Computed values

[r2SCAN meta-GGA] ZnInGaO4 (space group R3m), (10-17) surface (remark: may be polar): surface energy σ = 1.6 J m-2
[r²SCAN+rVV10] CsCdIn₃ (space group #107), (103) slab: surface energy σ = 0.5 J m-2
[Boltzmann equation in PET-MAD, on a structure that the potential relaxed and DFT didn't] Ca2Ni3O8 (space group C2/m), temperature: 300: MLIP-BTE fraction of phonon thermal conductivity arising from intermode tunneling at 300 K = 1.69 %, four-phonon scattering fraction for heat-carrying phonons at 300 K (BTE, MLIP) = 2.7 %, MFP below which phonons contribute 50% of κ_lat at 300 K (ML potential, BTE) = 50.5 nm, MLIP lattice thermal conductivity in the a direction at 300 K from the phonon BTE = 11.26 W/m-K, bb component of the lattice thermal conductivity tensor at 300 K (BTE with MLIP force constants) = 16.70 W/m-K, c-axis phonon thermal conductivity κ_ph at T = 300 K (Boltzmann transport equation, MLFF) = 17.65 W/m-K
[r²SCAN+rVV10] silver iodide (AgI) (space group #186): bulk modulus = 19 GPa [measured: AgI (β, P63mc): bulk modulus = 24 GPa]
[r²SCAN+DMFT at 600 K with J = 0.2 eV and a fixed double counting] Fe₅Ni₇ (space group #123), j: 0.2, double counting: fixed, bands: r2scan, kelvin: 600: relative change in ρ at one-tenth of the assumed scattering rate = 65 %
[r²SCAN+rVV10] Ba₅SbI₄ (space group #87): volume = 42 Å3/atom
[Ziman's formula (on r²SCAN's electron-phonon coupling, with PBEsol's spin-orbit correction)] HfNbInC (space group P63mc), spin-orbit: if heavy: temperature coefficient of the phonon-limited resistivity at 300 K (r2SCAN, with any spin-orbit correction) = 0.396 % per K
[AMSET without the carriers' screening of phonons (r²SCAN's bands fitted to HSE06's, with spin-orbit coupling)] La₃GaO₆ (space group #36): relative contribution of polar optical phonons to electron scattering in the pure crystal at 900 K = 100 %, AMSET peak σS² along the most favourable axis divided by σS² along the least favourable axis at equal n-type doping and 900 K = 2.1, maximum n-type power factor along the best axis at 900 K (AMSET) = 1.4 μW/(cm K²), electrical conductivity at an electron concentration of 10¹⁹ cm⁻³ and 900 K (AMSET) = 5 S/cm, AMSET carrier mobility at an n-type doping level of 10¹⁹ cm⁻³ and T = 900 K = 3 cm²/Vs
[r²SCAN with the gap of HSE06, with independent particles] half-Heusler TaRuSb, gap: HSE06, wavelength: 365, period: 100, width: 30, height: 100: n_film(365 nm) = 4.31, film extinction coefficient at 365 nm = 2.78
[r²SCAN, of the electrons alone, at long wavelengths] YAgTe2 (space group P-421m): Δn = 0.142, RI = 3.121
[HSE06 hybrid DFT] Ag₂CdSiS₄ (space group #121): calculated bandgap = 2.1 eV [measured: Ag2CdSiS4 (Pmn21): band gap = 2.56 eV (powder, diffuse reflectance)]
[r2SCAN meta-GGA] Laves phase Ti₂Ni₃Si: current spin polarisation (positive for majority spin) = -15 %, minimum plasma frequency over all directions = 2.73 eV, largest principal value of the plasma frequency tensor = 4.11 eV, resistivity–mean free path product = 12.5 10⁻¹⁶ Ω m², ρλ figure of merit along the optimum axis = 8.9 10⁻¹⁶ Ω m², ρλ figure of merit along the least favorable axis = 15.7 10⁻¹⁶ Ω m²